Computed values

rhombohedral Ga6AlN3Sb4 in #160 / r2SCAN / mass density 5.538 g/cm^3 / average nearest-neighbor distance 2.227 Å / unit-cell edge length a 3.861 Å / c-axis lattice parameter 67.89 Å / average distance from the Sb site to its 4 nearest neighbors 2.572 Å
WSSe, atomically thin sheet / LDA / calculated Eg^dir 1.886 eV
orthorhombic ScTiO3 in #31 / MACE-MPA-0+D3(BJ) (machine-learned potential) / atomic volume 9.7 A^3/atom
YPd2Al in P63/mmc, -1% biaxial strain in the (0001) plane / HSE06 / atomic volume 18.6 A^3/atom
orthorhombic TaCoNiAl5 in #25 / EAM (force field) (remark: doubtful: it relaxed to a cell whose proportions differ from the given one's by over 8%) / modulus of rigidity (Hill average) 31.30 GPa / Young's modulus E in the Hill approximation 84.68 GPa / polycrystalline Poisson's ratio ν (Hill average) 0.353 / speed of sound (longitudinal, polycrystalline) 4.825 km s⁻¹ / polycrystalline shear wave velocity 2.300 km s⁻¹ / Debye characteristic temperature from elastic data 310.9 K
triclinic C6H6N2O2Te in #2, -1% biaxial strain in the (001) plane / HSE06+D3(BJ) / electron effective mass 2.23 mₑ
tetragonal Hf2Ni2Au in #127 / SevenNet-l3i5 (machine-learned potential) / formation enthalpy -0.61 eV atom⁻¹
tetragonal Rb2Sc2Bi2S in #139 / r2SCAN / DOS near EF (about ±0.2 eV) 0.196 states/eV per atom
NaCl-type cadmium selenide / SCAN+rVV10 / formation enthalpy -0.58 eV atom⁻¹; vs expt.: CdSe (α, P63mc): formation enthalpy -143.1 kJ/mol (298.15 K, selected value from second and third law evaluations, vapour pressure and EMF)
ZnAl2GeN4 in I-42m / LDA / calculated Eg^dir 3.066 eV
orthorhombic cadmium ferrite (CdFe2O4) in #74 / vdW-DF-cx / max. atomic spin moment ms 3.745 Bohr magnetons
rhombohedral Sr2La2ZnW2O12 in #148 / CHGNet 0.3.0 (machine-learned potential) / atomic volume 13.5 A^3/atom
rhombohedral Ni5Sn in #155, spins alternating (10-10) planes / PBEsol / magnetization M 0.00 μB/atom
hcp lutetium, -1.5% uniaxial strain along [11-20] / r2SCAN / lowest ω_opt(Γ) (< 0 if imaginary) 67.87 cm-1
hexagonal scandium disilicide (ScSi2) in #191 / PET-OMat-S (machine-learned potential) / atomic volume 17.1 A^3/atom; vs expt.: volume 15.02 Å³/atom (diffraction)
tetragonal Pd2Pt3Ni2 in #107 / HISS / DOS near EF (about ±0.2 eV) 0.511 states/eV per atom / spin polarization P close to the Fermi level -56.93 % / max. atomic spin moment ms 1.088 Bohr magnetons
orthorhombic ordered SrNiSi0.5Ge2.5 in #38 / r2SCAN / atomic volume 18.7 A^3/atom
tetragonal CsAuSe2 in #127, at 0.5 GPa / HSE06 / calculated band gap 1.80 eV
C6H11NSe5 in P1, at 4 GPa / HSE06+D3 / atomic volume 10.8 A^3/atom
monoclinic Sr2NbN3 in #15, -1% biaxial strain in the (001) plane / HSE06 / unit-cell edge length a 5.953 Å / lattice parameter b 11.12 Å / c-axis lattice parameter 12.64 Å / mass density 4.931 g/cm^3 / average nearest-neighbor distance 2.132 Å / min. Sr–1NN distance 2.578 Å; vs expt.: Sr2NbN3 (C2/c): a = 5.986, b = 11.227, c = 12.546 Å (cell quoted from ICSD 51028, on the paper's own axes)
LiLa2FeO6 in R-3, +0.75% uniaxial strain along [0001] / r2SCAN (remark: not the ground state) / magnetization M 0.30 μB/atom
cubic VGaF3 in #221 / PBEsol+DMFT / largest long-lived d-shell local moment in the paramagnetic state 2.949 Bohr magnetons / largest instantaneous d-shell magnetic moment 2.990 Bohr magnetons
monoclinic Ge5H10N2Te2 in #15, at 6 GPa / rVV10 / electron effective mass 0.54 mₑ
monoclinic Rb2LaLuTe4 in #10 / SevenNet-0 (machine-learned potential) / formation enthalpy -1.44 eV atom⁻¹
triclinic C6H3I2NSe3 in #2, +3% uniaxial strain along [010] / HSE06+D3 / atomic volume 19.8 A^3/atom
orthorhombic V2NiAl2B2 in #65, -3% biaxial strain in the (001) plane / MACE-MPA-0 (machine-learned potential) / strain energy 20.53 meV/atom / average of the two in-plane principal stresses (tension taken as positive) -10.12 GPa
VCo2Pb in Fm-3m / HSE06 (remark: doubtful: the cell isn't fully relaxed) / lowest ω_opt(Γ) (< 0 if imaginary) -204.9 cm-1
rhombohedral TiV3Te8 in #166, spins parallel / r²SCAN+D3(BJ) / magnetization M 0.33 μB/atom
Ca2ZnO3 in Immm / LDA / formation enthalpy -2.64 eV atom⁻¹
PtCu6In in P-6m2, at 5 GPa / PBEsol / DOS near EF (about ±0.2 eV) 0.335 states/eV per atom
TaIr3 in I4/mmm / HSE06 / DOS near EF (about ±0.2 eV) 0.410 states/eV per atom / ΔE relative to Pm-3m 99.41 meV/atom
MnTe in F-43m / PBEsol (remark: not the ground state) / elastic constant C12 28.11 GPa / elastic constant C44 13.77 GPa / max. atomic spin moment ms 4.150 Bohr magnetons / polycrystalline Poisson's ratio ν (Hill average) 0.358 / speed of sound (longitudinal, polycrystalline) 3.027 km s⁻¹ / polycrystalline shear wave velocity 1.422 km s⁻¹; vs expt.: MnTe (F-43m): C12 31 GPa (film, Brillouin light scattering), C44 14.7 GPa (film, Brillouin light scattering); MnTe (hexagonal NiAs type, P63/mmc): ordered moment 4.8 μB (for Mn, neutron diffraction); MnTe (hexagonal, P63/mmc): longitudinal speed of sound 3.42 km/s (82 K, in 40 kOe magnetic field), transverse speed of sound 1.83 km/s (81 K, in 40 kOe magnetic field)